DFT results

Formula	Symmetry	expt.	Functional	Remark	Atomic volume [Å3/atom]
SnSi3	#160	-	MACE-MPA-0 (machine-learned potential)	-	24.0
wurtzite AlAs	#186	AlAs (F-43m): volume = 22.67 Å³/atom (diffraction)	GFN1-xTB (tight binding)	-	21.7
Ti2CO2	I-4m2	-	MACE-MPA-0+D3(BJ) (machine-learned potential)	doubtful: it relaxed to a cell whose proportions differ from the given one's by over 8%	11.9
CsCl-type CsI	Pm-3m	volume = 47.62 Å³/atom (diffraction)	PET-OMat-S (machine-learned potential)	-	51.1
wurtzite GaAs	-	GaAs (F-43m): volume = 22.59 Å³/atom (diffraction)	r2SCAN meta-GGA	-	22.7
Pb5Se3Te2	#12	-	DFT (PBEsol)	-	30.3
CuNi3I8	#12	-	PBE+D3(BJ)	-	27.9
Fe3Ni2	#69	-	DFT (PBE)	-	11.4
Ag3Ga	R-3m	-	r2SCAN meta-GGA	-	16.9
Li4ZnCdCl8	#216	-	DFT (PBE)	-	21.3
half-Heusler TiPtGe	-	-	DFT (PBEsol)	-	17.3
Cd3MnZn2O6	#8	-	PET-OMat-S (machine-learned potential)	-	14.9
PtCuSn2	#164	-	MACE-MPA-0 (machine-learned potential)	-	20.3
InAl4P5	#8	-	GFN1-xTB (tight binding)	-	22.5
MgSnGeO5	#38	-	r2SCAN meta-GGA	-	11.8
TaSnS3Se	#6	-	PBE+D3(BJ)	-	22.3